Simulation summary

Crystal  Space group  System  Theory  Remark  Result  experiment
Sn3Sr4O10  I4/mmm  biaxial ε∥ = +2.4%, (100) plane  HSE06  -  theoretical energy band gap 3.2 eV  -
Ta2Re2S6TeSe  Cm  -  HSE06  -  cell volume per atom 23 Å3/atom  -
PbPt3Sb2  Cmcm  -  r2SCAN  -  near-Fermi-level density of states (DOS, window half-width ≈ 0.4 eV) 0.443 states/eV per atom  -
ZrCo5  P6/mmm  -  PBEsol  -  E_f -0.1 eV per atom  -
ordered AcLu2O4I0.5Br0.5  I4/mmm  -  PBEsol  -  harmonic average of the effective mass of holes over crystal directions 1.384 mₑ  -
2H-niobium diselenide  -  uniaxially strained by -1% along [11-20]  rVV10  -  cell volume per atom 23 Å3/atom  unstrained NbSe2 (P63/mmc): volume 21.44 Å³/atom (diffraction)
Pt2NiFe  P-1  -  PBEsol  -  lowest q = 0 optical phonon frequency ν_opt (minus sign if imaginary) 73.54 cm-1  -
SbBSe  R-3m  -  rVV10  -  theoretical energy band gap 0.0 eV  -
CSi5  C222  -  LDA  doubtful: it includes the strain energy of another functional's geometry  E_f 0.2 eV per atom  -
Eu2O2Se  P-3m1  uniaxially strained by +1.5% along [11-20]  PBEsol  -  mean lateral strain ε_lat -0.497 %  -
PtSi2O4  P21/c  -1% uniaxial strain along [100]  rev-vdW-DF2  -  elastic strain energy 1.078 meV per atom; applied uniaxial stress (σ > 0 for tension) -3.034 GPa  -
CrVB2  Amm2  (001)-plane biaxial strain: +2.25%, cell clamped out of plane  revTPSS  -  near-Fermi-level density of states (DOS, window half-width ≈ 0.2 eV) 0.588 states/eV per atom; Fermi-surface average of vF 3.343 10⁵ m/s  -